First-principles data

Compound & Symmetry & Case & observed & Functional & Remark & Result \\
\hline
Ru (ruthenium) & - & pressurized to 4 GPa & - & GFN1-xTB (tight binding) & - & lowest optical phonon at the zone centre (negative if imaginary) 164.2 cm⁻¹ \\
hexagonal Li$_{6}$BSi$_{2}$ & P$\bar{6}$2m, no. 189 & - & - & PBE & - & density 1.516 g/cm³; mean distance to the nearest neighbour 2.472 Å; lattice constant a 7.349 Å; lattice constant c 2.544 Å; mean distance from the Li site to its first shell of neighbours 2.617 Å \\
MgCd3Se4 & Amm2 & +3% uniaxial strain along [100], other dimensions held & - & HSE06@PBE & - & calculated band gap 1.56 eV \\
trigonal Cd$_{3}$SeTe$_{2}$ & P3m1, no. 156 & ε_[0001] = -3.6%, uniaxial & - & PBEsol & - & energy relative to the unstrained cell 6.715 meV/atom; uniaxial stress, positive in tension -1.773 GPa \\
monoclinic ordered InGa$_{0.5}$Al$_{0.5}$O$_{3}$ & Cm, no. 8 & (100) biaxial strain, ε = +0.5% & - & PBE & - & volume 12.3 Å³ per atom \\
orthorhombic BaYCr$_{3}$O$_{7}$ & Cmm2, no. 35 & - & - & PBE+U & - & volume 14.7 Å³ per atom \\
tetragonal ordered ZnS$_{0.5}$Te$_{0.5}$ & P$\bar{4}$m2, no. 115 & (001)-plane biaxial strain: -3%, cell clamped out of plane & unstrained ZnS0.5Te0.5 (alloy): band gap 2.36 eV & GW (G0W0@PBE) & - & calculated band gap 1.67 eV \\
tetragonal Sr$_{2}$ZnN$_{2}$ & I4/mmm, no. 139 & (100) biaxial strain, ε = -1% & unstrained Sr2ZnN2 (I4/mmm): volume 19.24 Å³/atom (diffraction) & LDA & - & volume 17.7 Å³ per atom \\
Cu$_{2}$WS$_{4}$ (copper tungsten sulfide) & - & free-standing 2D crystal, biaxially strained in plane by +2% & - & r²SCAN & - & ionization energy 5.89 eV \\
orthorhombic SnSi$_{5}$Ge$_{6}$ & Pmm2, no. 25 & - & - & PBEsol & - & lattice constant a 3.989 Å; lattice constant b 11.99 Å; lattice constant c 5.632 Å; density 4.282 g/cm³; mean distance to the nearest neighbour 2.420 Å; shortest distance from Ge to its first shell of neighbours 2.392 Å \\
trigonal ordered Mg$_{0.75}$Zn$_{0.25}$O & P3m1, no. 156 & (11$\bar{2}$0)-plane biaxial strain: +3%, cell clamped out of plane & - & PBE & - & electron effective mass 0.28 electron masses \\
La3Ni4Si4 & Immm & - & - & PBE & - & formation energy -0.76 eV per atom \\
monoclinic InAl$_{5}$N$_{6}$ & Cm, no. 8 & (100) biaxial strain, ε = -1.2% & - & HSE06@PBE & - & calculated smallest direct gap 3.936 eV \\
tetragonal ordered Mg$_{0.5}$Cd$_{0.5}$Te & I$\bar{4}$2d, no. 122 & - & - & PBEsol & without LO-TO splitting & highest zone-center phonon 255 cm⁻¹ \\
Zn2SSe & Cm & +0.5% biaxial strain in the (100) plane & - & PBEsol & - & hole mass (harmonic mean over directions) 0.287 m_e; energy relative to the unstrained cell 0.460 meV/atom; mean in-plane stress, positive in tension 0.712 GPa \\
HfSn3O8 & Pm & on the lattice of HfTi3O8 & - & r²SCAN & - & calculated smallest direct gap 3.091 eV \\